Calculated properties

We ran r2SCAN+D3(BJ) on a nanosheet of In4TeSeS2 (Cm) (2 ML) and found that its calculated lowest direct band-gap energy E_dir is 1.558 eV. We ran PBEsol on the (0001) surface of α-quartz SiO2 (P3121) (7.3 Å film) and found that its calculated lowest direct band-gap energy E_dir is 3.610 eV. Measurements on bulk SiO2 (P42/mnm) find an optical gap of 8.75 eV (single crystal, 290 K, optical absorption threshold). We ran r2SCAN+rVV10 on beta-Sn3N4 (P63/m) and found that its calculated lowest direct band-gap energy E_dir is 0.487 eV. Experimentally, Sn3N4 (γ, spinel, Fd-3m) has a band gap of 1.6 eV (direct, approximate). When SnAsSe3 (R-3) is calculated with HSE06@PBE, the calculated lowest direct band-gap energy E_dir is 0.830 eV. We ran LDA on the ZrSiC2 (11-20) surface (R3m) (8.2 Å thick film) and found that its calculated lowest direct band-gap energy E_dir is 0.781 eV. We ran PBE on the (100) surface of Sc2O3 (C2/m) (22.6 Å film) and found that its calculated lowest direct band-gap energy E_dir is 3.792 eV. In experiments on bulk Sc2O3 (bixbyite, Ia-3), the band gap is 6.3 eV. We ran HSE06@PBE on the ferroelectric NbLiO3 (11-20) surface (5.1 Å thick film) and found that its calculated lowest direct band-gap energy E_dir is 5.501 eV. When bulk NbLiO3 (R3c) is measured, the smallest direct gap is 3.8 eV (single crystal, optical absorption). We ran r2SCAN on the WIn2O6 (001) surface (P42/mnm) (9.6 Å thick film) and found that its calculated lowest direct band-gap energy E_dir is 2.045 eV. We ran PBE+D3 on a sheet of Sb2S3 (R-3m) (2 layers) and found that its calculated lowest direct band-gap energy E_dir is 0.513 eV. When bulk Sb2S3 (Pnma) is measured, the smallest direct gap is 1.72 eV (single crystal, optical absorption). We ran HSE06@PBE on Zr3Se2S4 (P-1) and found that its calculated lowest direct band-gap energy E_dir is 2.145 eV. We ran HSE06@PBE on the (100) surface of RbGaF4 (I-4m2) (7.4 Å film) and found that its calculated lowest direct band-gap energy E_dir is 7.470 eV. We ran SCAN on the Si2GeN4 (010) surface (P21/m) (7.4 Å thick film) and found that its calculated lowest direct band-gap energy E_dir is 1.306 eV.